Q: What does HSE03 give for Re₂CoSi in F-43m (with the lattice vectors of Mn₂CoSi)?
A: The largest spin moment on one atom is 1.694 μB.

Q: What does HSE06@PBE give for rock-salt cesium chloride in Fm-3m?
A: The calculated smallest direct gap is 6.360 eV.
Experimentally, CsCl (Pm-3m) has a band gap of 8.3 eV.